DFT results

| Compound | Space group | Case | Theory | Remark | Result | experiment |
|---|---|---|---|---|---|---|
| Zr4Co7Ge6 | Im-3m | +1.6% biaxial strain in the (001) plane | PET-OMat-S (machine-learned potential) | - | E_strain 6.578 meV/atom; mean in-plane stress σ∥ (positive = tensile) 4.468 GPa | - |
| Zr2MoRu3Si3 | Amm2 | - | DFT-r2SCAN | - | mean density of states in a window of roughly ±0.2 eV centred on EF 0.544 states/eV per atom | - |
| 3C-SiC | F-43m | pressure: 12 GPa | DFT-PBE | doubtful: it includes the strain energy of another functional's geometry | H − H(P63mc, form 1) 0.880 meV/atom | - |
| Na2Zn2O3 | P43212 | +2% biaxial strain in the (100) plane | DFT (LDA) | - | hole effective mass (harmonic mean over directions) 0.774 m₀ | - |
| Ta2NbP3 | P-6 | - | DFT-PBEsol | - | atomic volume 18 Å3/atom | - |
| Sr2TiHfO6 | Amm2 | - | PET-OMAD-S+D3(BJ) (machine-learned potential) | - | atomic volume 13 Å3/atom | - |
| CaHgCl4 | - | sheet | rSCAN | - | calculated min. direct gap 3.350 eV | - |
| SnGeBi4Se8 | - | freestanding sheet, under an in-plane biaxial strain of +2.4% | DFT (LDA) | doubtful | electron work function 5.6 eV | - |
| RuNi2AgAl4 | R-3m | - | PET-OMat-S (machine-learned potential) | - | ΔHf -0.5 eV/atom | - |
| ordered HgS0.5Te0.5 | P3m1 | (0001) plane strained biaxially by +1%, remaining dimensions unchanged | DFT-PBEsol | - | average nearest-neighbor distance ⟨dNN⟩ 2.634 Å; minimum first-shell coordination distance d_min of Te 2.787 Å; longest Te–neighbour distance in the first coordination sphere 2.831 Å | - |
| NiSi | Fm-3m | - | PET-OMat-S (machine-learned potential) | - | atomic volume 13 Å3/atom | NiSi (Pnma): volume 12.09 Å³/atom (diffraction) |
| Ru2CoNi | R-3m | - | revPBE | - | net magnetization 0.2 μ_B/atom | - |
| β-Li3N | - | (10-10) plane strained biaxially by +1.5% | DFT-PBE | - | average electronic part of the relative permittivity 5.383; isotropically averaged refractive index n(λ → ∞) 2.320 | unstrained Li3N (P6/mmm): refractive index 2.12 (at 589 nm) |
| Co3NiSi8 | Pmmm | - | MACE-MPA-0 (machine-learned potential) | - | ΔHf -0.5 eV/atom | - |
| GaVO4 | Cmmm | - | CHGNet 0.3.0 (machine-learned potential) | - | atomic volume 10 Å3/atom | - |
| IrCo4Si10 | I4/mmm | - | GFN1-xTB (tight binding) | without LO-TO splitting | highest phonon wavenumber at q = 0 (without LO–TO splitting) 393 cm⁻¹ | - |
| Cs2HgSe | Fm-3m | using the Cs2HgTe cell parameters | vdW-DF-C09 | - | Poisson's ratio (Voigt–Reuss–Hill average) 0.283; longitudinal wave velocity of the polycrystalline aggregate 1.943 km s⁻¹; transverse wave speed cT in a polycrystalline solid 1.069 km s⁻¹; θD from elastic constants 103.3 K | - |
| Nb3CN2 | C2/m | - | DFT-PBE | - | atomic volume 11 Å3/atom | - |
| ordered CsBr0.5I0.5 | P4/mmm | (001) plane strained biaxially by -1% | DFT-PBE | - | cell length a 4.478 Å; c-axis length 9.101 Å; theoretical density 4.301 g/cm³; average nearest-neighbor distance ⟨dNN⟩ 3.867 Å; minimum first-shell coordination distance d_min of Br 3.834 Å; longest Br–neighbour distance in the first coordination sphere 3.834 Å | - |
| SnC | P63mc | pressure: 16 GPa | GW (G0W0@PBEsol) | - | calculated min. direct gap 2.057 eV | - |
| RbAl3C5 | Amm2 | - | DFT-PBEsol | - | mean density of states in a window of roughly ±0.2 eV centred on EF 0.249 states/eV per atom | - |
| rhombohedral Ni3S2 | - | (11-20) plane strained biaxially by +1.2% | DFT-PBE | - | atomic volume 14 Å3/atom | unstrained Ni3S2 (R32): volume 13.60 Å³/atom (diffraction) |
| ordered AlP0.25As0.75 | Pmm2 | - | PET-MAD-S 1.6+D3(BJ) (machine-learned potential) | - | θD from elastic constants 413.2 K | - |
| Li2CoMn3O8 | R-3m | +1% [11-20] uniaxial strain | DFT-PBE | - | largest local spin magnetic moment μ_spin 2.255 Bohr magnetons; E_strain 0.590 meV/atom; σ (uniaxial, tension positive) 1.919 GPa | - |
| YMn4Sn8 | I4/mmm | - | DFT-PBE | - | net magnetization 0.0 μ_B/atom | - |
| Bi2SbAsSe3Te3 | - | freestanding sheet, under an in-plane biaxial strain of -1% | DFT-PBE | doubtful | CBM depth below vacuum 4.6 eV | - |
| RhPtAl2 | P4/mmm | - | DFT-PBEsol | - | atomic volume 14 Å3/atom | - |
| ordered Ge0.25Si0.75O2 | C2/m | (010) plane strained biaxially by +2.25% | DFT-PBE | - | hole effective mass (harmonic mean over directions) 1.413 m₀ | - |
| HfSnO4 | P-4m2 | on the lattice of HfTiO4 | DFT-HSE06 | - | calculated min. direct gap 3.903 eV | - |
| half-Heusler TiNiSi | - | (110) plane strained biaxially by -3.6% | PET-MAD-S 1.6 (machine-learned potential) | - | atomic volume 13 Å3/atom | unstrained TiNiSi (Pnma): volume 13.19 Å³/atom (diffraction) |
| ordered Sn0.625Ge0.375O | Cm | pressure: 1 GPa | DFT (LDA) | - | atomic volume 15 Å3/atom | - |
| monoclinic WO3 | P21/c | - | DFT-PBE | doubtful: the cell's symmetry or starting geometry may have kept it from a lower structure | calculated min. direct gap 1.213 eV | smallest direct gap 3.5 eV (direct optical gap, photoelectrochemical) |